Computed values

- ScCs3Cl6 (Fm-3m): BLYP (remark: doubtful) electron effective mass 2.83 electron masses
- GaSe (gallium monoselenide), nanosheet: GLLB-SC electron effective mass 0.29 electron masses
- AlGa2In3P6 (Cm): DFT (r2SCAN) electron effective mass 0.14 electron masses
- ScInAl2O6 (R3), -4.5% uniaxial strain along [0001]: DFT (PBE) electron effective mass 0.40 electron masses
- ordered AlP0.75As0.25 (Amm2): DFT (PBEsol) electron effective mass 0.30 electron masses
- AgLi5Te3 (P-62m): DFT (r2SCAN) electron effective mass 0.54 electron masses
- Ti2SnSr3O9 (P4/mmm): DFT (PBE) electron effective mass 0.65 electron masses
- AlGa2N3 (Immm), +1% uniaxial strain along [001]: optB88-vdW (remark: doubtful) electron effective mass 0.28 electron masses
- ordered Zr0.5Ti0.5O2 (C2/m), -0.5% biaxial strain in the (001) plane: DFT (PBE) electron effective mass 0.80 electron masses
- SrTiO3 (Imma), -0.8% biaxial strain in the (001) plane: DFT-LDA electron effective mass 0.56 electron masses; vs lab value: SrTiO3 (Pm-3m): electron mass = 1.5 mₑ (a cyclotron mass, at a low temperature, by quantum oscillations, on electron-doped single crystals)
- Ga5AlP6 (C222): GLLB-SC (remark: doubtful) electron effective mass 0.32 electron masses
- ordered MgSn0.5Ge0.5O3 (R3): DFT (PBEsol) electron effective mass 0.32 electron masses
- ordered Sn0.25Ge0.75O2 (Pmmm): DFT-LDA electron effective mass 0.16 electron masses
- ordered Al1.5Ga0.5S3 (R3): DFT-LDA electron effective mass 0.67 electron masses
- K6SbPTe8 (Amm2): DFT (r2SCAN) electron effective mass 0.52 electron masses
- CuCrO2 (copper(I) chromite) (C2/m), -1% biaxial strain in the (001) plane: DFT (PBEsol) electron effective mass 0.93 electron masses
- Ca2ZnN2 (I4/mmm): DFT (PBEsol) electron effective mass 1.24 electron masses
- ordered Cs0.5Li1.5S (P-3m1), +2% biaxial strain in the (0001) plane, other dimensions held: DFT (PBE) electron effective mass 0.45 electron masses
- CuKH2O2 (C2), at 2.5 GPa: DFT (PBEsol) electron effective mass 0.81 electron masses
- SnTi2Pb3O9 (Cm), -0.75% biaxial strain in the (001) plane: DFT (PBE) (remark: doubtful) electron effective mass 0.87 electron masses
- CdS (cadmium monosulfide), nanosheet: DFT (PBEsol) electron effective mass 0.50 electron masses
- ordered Ga0.75Al0.25N (P3m1), +1% biaxial strain in the (0001) plane: GLLB-SC electron effective mass 0.23 electron masses
- cubic perovskite cesium trichlorogermanate: MS2 electron effective mass 0.18 electron masses
- ordered Mg0.5Cd0.5PbO2 (I4mm): r²SCAN+rVV10+SOC electron effective mass 0.38 electron masses
- VNa3As2Cl2 (Fmm2), at 2 GPa: AM05 (remark: doubtful) electron effective mass 2.47 electron masses
- HfSnO3 (R-3), -1.5% biaxial strain in the (0001) plane: optB88-vdW electron effective mass 0.93 electron masses
- ordered CsCl0.5Br0.5 (P4/mmm): DFT (PBEsol) electron effective mass 0.31 electron masses
- Sn2ZrPb3O9 (Pmm2), -0.5% biaxial strain in the (001) plane: DFT (PBEsol) electron effective mass 0.40 electron masses
- Al2SrB2Se7 (R32): PBE+D3(BJ) electron effective mass 0.75 electron masses
- Ga2AlAs3 (P3m1): WC electron effective mass 0.04 electron masses
- AlScYN3 (Cm), +1% uniaxial strain along [010]: DFT (r2SCAN) (remark: doubtful) electron effective mass 0.32 electron masses
- ordered CdS0.5Se0.5 (Cm), +1% biaxial strain in the (100) plane: DFT (PBE) electron effective mass 0.08 electron masses